Simulation summary

With a Pourbaix diagram (r2SCAN, with tabulated energies of ions and oxides), we obtain for MgTi$_{2}$O$_{4}$ [R3m, #160] (pH: 7) a Gibbs free energy relative to the stable Pourbaix phases at 1.23 V and pH 7 of 0.64 eV/atom, a dissolved plus gaseous atom fraction on an O- and H-free basis (pH = 7, E = 1.23 V) of 33 % and a PBR based on oxygen-containing solid products (pH 7, 1.23 V) of 0.8.

With Boltzmann equation in r2SCAN+rVV10, we obtain for Y$_{3}$GaS$_{6}$ [Cmc2$_{1}$, #36] a fractional contribution of intermode tunnelling to κ$_{ph}$ at T = 300 K from the phonon Boltzmann equation in r2SCAN of 6.12 %, a κ$_{L}$ anisotropy (max/min) at 300 K from the r²SCAN phonon BTE of 1.40, a 300 K lattice thermal conductivity (LTC) in the lowest-κ direction from r2SCAN Boltzmann transport calculations of 3.24 W m⁻¹ K⁻¹, a ⟨Γ/ω⟩ (phonon BTE, r2SCAN, 300 K) of 1.39 % and a mean phonon thermal conductivity κ$_{ph}$ at 300 K calculated using r2SCAN with van der Waals corrections of 4.07 W m⁻¹ K⁻¹.